{"formula": "CdHgCl₂Br₂", "sg": "P2₁/m", "case": "P21/m order with 67% unlike pairs", "xc": "LDA", "remark": "doubtful: it includes the strain energy of another functional's geometry", "ΔHf [eV/atom]": -0.94}
{"formula": "SrSi", "sg": "Cmcm", "xc": "PET-MAD-S 1.6 (machine-learned potential)", "ΔHf [eV/atom]": -0.56, "observed": "formation enthalpy = -103.4 kJ/mol (powder, 298 K, Knudsen effusion mass spectrometry and weight loss)"}
{"formula": "Li₂PbSn", "sg": "P4/mmm", "xc": "GGA-PBE", "ΔHf [eV/atom]": -0.31}
{"formula": "AgCoSi2O6", "sg": "C2/c", "xc": "PBE+U", "ΔHf [eV/atom]": -2.25}
{"formula": "ScMn₆Sn₆", "sg": "P6/mmm", "xc": "RPBE", "remark": "doubtful: it includes the strain energy of another functional's geometry", "ΔHf [eV/atom]": -0.07}
{"formula": "ZrPtSe₄", "sg": "P2₁/m", "xc": "LDA", "ΔHf [eV/atom]": -0.85}
{"formula": "BaHfH₆", "sg": "R3̄m", "xc": "AM05", "remark": "doubtful: it includes the strain energy of another functional's geometry", "ΔHf [eV/atom]": -0.29}
{"formula": "Mn₃WSb₄", "sg": "P2/m", "xc": "SCAN", "remark": "doubtful: it includes the strain energy of another functional's geometry", "ΔHf [eV/atom]": 0.10}
{"formula": "ordered Zr₀.₅Hf₀.₅N", "sg": "P6̄m2", "xc": "r²SCAN+rVV10", "ΔHf [eV/atom]": -2.04}
{"formula": "SrCdO2", "sg": "R-3m", "xc": "LDA", "ΔHf [eV/atom]": -2.21}
{"formula": "La₂CdTiO₆", "sg": "Fm3̄m", "xc": "GGA-PBEsol", "ΔHf [eV/atom]": -2.72}
{"formula": "In₂BiSe₄", "sg": "P4/nnc", "xc": "r²SCAN", "ΔHf [eV/atom]": -0.61}
{"formula": "NbZr₂TiO₈", "sg": "C222", "xc": "GGA-PBE", "remark": "doubtful: it includes the strain energy of another functional's geometry", "ΔHf [eV/atom]": -3.10}
{"formula": "KLaZr₂O₆", "sg": "Imm2", "xc": "GGA-PBE", "ΔHf [eV/atom]": -3.21}
{"formula": "AlGaAs2", "sg": "F-43m", "xc": "MACE-MPA-0 (machine-learned potential)", "ΔHf [eV/atom]": -0.42}
{"formula": "TaTi3Si3Ge", "sg": "Pm", "xc": "PET-OMAD-S (machine-learned potential)", "ΔHf [eV/atom]": -0.51}
{"formula": "BC2N", "sg": "P2221", "xc": "GGA-PBE", "ΔHf [eV/atom]": -0.17}
{"formula": "fluorite-type Al2Cu", "sg": "Fm-3m", "xc": "GGA-PBEsol", "ΔHf [eV/atom]": -0.18, "observed": "Al2Cu (θ, I4/mcm): formation enthalpy = -40.2 kJ/mol"}
{"formula": "Fe₄Co₅Ni", "sg": "P4/mmm", "xc": "revTPSS", "remark": "doubtful: it includes the strain energy of another functional's geometry", "ΔHf [eV/atom]": -0.04}
{"formula": "In₃AlP₂As₂", "sg": "C2", "xc": "PET-OMAD-S (machine-learned potential)", "ΔHf [eV/atom]": -0.27}
{"formula": "Sr2ZrHfO6", "sg": "I4/m", "xc": "GGA-PBEsol", "ΔHf [eV/atom]": -3.46}
{"formula": "ordered Mg₀.₇₅Zn₀.₂₅F₂", "sg": "Immm", "xc": "GGA-PBE", "ΔHf [eV/atom]": -3.27}
{"formula": "HfZr₂VN₄", "sg": "C2/m", "xc": "GGA-PBEsol", "ΔHf [eV/atom]": -1.74}
{"formula": "FeCoF2Cl2", "sg": "Cmmm", "xc": "GGA-PBEsol", "ΔHf [eV/atom]": -1.27}